DFT results

spinel Lu$_2$FeS$_4$, selenium incorporated on the sulfur sublattice, 1-in-16 replacement by hybrid DFT (HSE06) → density of states within about 0.4 eV of the Fermi energy 0.000 states/eV per atom, net magnetic moment of the simulation cell (spin only) 16 μ_B, largest local spin magnetic moment μ$_{spin}$ 3.632 μ_B
YMoN3 (space group P21/m), (010) surface, 7.3 Å film by hybrid DFT (HSE06) → γ$_{surf}$ 1.2 J/m²
Li2UF8 (space group I4/mmm) by DFT (r2SCAN) → heat of formation -3.3 eV/atom
Nb$_5$IrRh$_4$ (101) (space group P4/mmm, #123), slab thickness = 8.4 Å by hybrid DFT (HSE06) → work function Φ 4.0 eV
VIn3Ga (space group R-3m) by DFT (r2SCAN) → calculated energy band gap 0.0 eV
GaAl$_2$As$_3$ (100) (space group Pmn2$_1$, #31), slab thickness = 8.0 Å by optB86b-vdW (remark: doubtful: it includes the strain energy of another functional's geometry) → γ$_{surf}$ 0.9 J/m²
MgLaPd$_2$ (10$\bar{1}$0) (space group R$\bar{3}$m, #166), slab thickness = 7.8 Å by HISS → density of states within about 0.2 eV of the Fermi energy 0.365 states/eV per atom
La$_8$As$_3$NS$_3$ (space group R$\bar{3}$m, #166) by PET-OMat-S (machine-learned potential) → atomic volume 28 Å3/atom
Pb$_2$CdSe$_2$Te (10$\bar{1}$0) (space group P$\bar{3}$m1, #164), slab thickness = 11.1 Å by hybrid DFT (HSE06) → IP 5.3 eV
Au$_5$Zn$_2$Al$_2$ (010) (space group C2/m, #12), slab thickness = 8.7 Å by GAM → calculated energy band gap 0.0 eV
YPt$_5$Pd$_2$ (space group Pbam, #55), copper incorporated on the palladium sublattice, 1-in-8 replacement by DFT (PBEsol) → substitutional energy 0.1 eV
Li$_3$TaO$_4$ (trilithium tantalate) (space group C2/m, #12) by DFT (PBEsol) → atomic volume 9 Å3/atom [measured: Li3TaO4 (C2/c): volume 9.43 Å³/atom (293 K, diffraction)]